Computed values

Mo2Cr in P-3m1 by r2SCAN => volume per atom 14.8 Å3/atom
tetragonal Zr2CrIn in P4/mmm, no. 123 by r2SCAN => volume per atom 19.9 Å3/atom
orthorhombic YFeAl4 in Pmma, no. 51 by r2SCAN => volume per atom 17.1 Å3/atom
orthorhombic Na3CuO2 in Ibam, no. 72 by r2SCAN => volume per atom 13.4 Å3/atom
orthorhombic CuSi in Pnma, no. 62 by r2SCAN => volume per atom 13.6 Å3/atom
Li6PaO6 in R-3m by r2SCAN => volume per atom 11.7 Å3/atom
monoclinic Ca3Au7Ge4 in C2/m, no. 12 by r2SCAN => volume per atom 20.1 Å3/atom
monoclinic CeBr2Cl in P2_1/m, no. 11 by r2SCAN+U => volume per atom 29.5 Å3/atom
rhombohedral La4Cd3Tl in R-3m, no. 166 by r2SCAN => volume per atom 30.7 Å3/atom
cubic CaLaPdGa in F-43m, no. 216 by r2SCAN => volume per atom 24.5 Å3/atom
monoclinic ZnIn4Ga5 in C2, no. 5 by r2SCAN => volume per atom 21.2 Å3/atom
monoclinic K2PbCl4F2 in C2/m, no. 12 by r2SCAN+rVV10 => volume per atom 24.2 Å3/atom
orthorhombic BaMgS2 in Pnma, no. 62 by r2SCAN+rVV10 => volume per atom 26.0 Å3/atom
rhombohedral Al3C in R-3m, no. 166 by r2SCAN => volume per atom 13.3 Å3/atom
Tl2PdCl6 in Fm-3m by r2SCAN+rVV10 => volume per atom 25.1 Å3/atom
cubic ordered Ta0.5Nb0.5Fe in Fm-3m, no. 225 by r2SCAN => volume per atom 14.5 Å3/atom
ThNbC2 in Pnma by r2SCAN => volume per atom 15.1 Å3/atom
monoclinic Cu3Ag in C2/m, no. 12 by r2SCAN => volume per atom 12.9 Å3/atom
monoclinic Zn2Ga4Sn in C2/m, no. 12 by r2SCAN => volume per atom 18.4 Å3/atom
tetragonal Hf4ZrZn in P4/mmm, no. 123 by r2SCAN => volume per atom 21.2 Å3/atom
Sc3ZnAl2 in P4/mmm by r2SCAN => volume per atom 19.0 Å3/atom
Ni3Si in I4/mmm by r2SCAN => volume per atom 10.4 Å3/atom
monoclinic NaPb2NpO6 in P2_1/c, no. 14 by r2SCAN => volume per atom 15.7 Å3/atom
monoclinic TaNbW in C2/m, no. 12 by r2SCAN => volume per atom 17.2 Å3/atom
orthorhombic Sc2Ni2Sn in Cmmm, no. 65 by r2SCAN => volume per atom 17.3 Å3/atom [experiment: Sc2Ni2Sn (P4/mbm): volume = 17.00 Å³/atom (diffraction)]
trigonal NiPtCl6 in P-31c, no. 163 by r2SCAN+U+rVV10 => volume per atom 22.1 Å3/atom
Cs3AgMg2Br9 in P-3m1 by r2SCAN+rVV10 => volume per atom 31.0 Å3/atom
orthorhombic PbGdAuTe3 in Cmcm, no. 63 by r2SCAN+rVV10 => volume per atom 29.6 Å3/atom
orthorhombic Zr6CoRh5 in Immm, no. 71 by r2SCAN => volume per atom 17.6 Å3/atom
orthorhombic Ac3NpN4 in Pmn2_1, no. 31 by r2SCAN => volume per atom 23.2 Å3/atom
tetragonal EuFeOsP2 in I-4m2, no. 119 by r2SCAN => volume per atom 17.2 Å3/atom
orthorhombic BaLaAuSe3 in Cmcm, no. 63 by r2SCAN+rVV10 => volume per atom 28.2 Å3/atom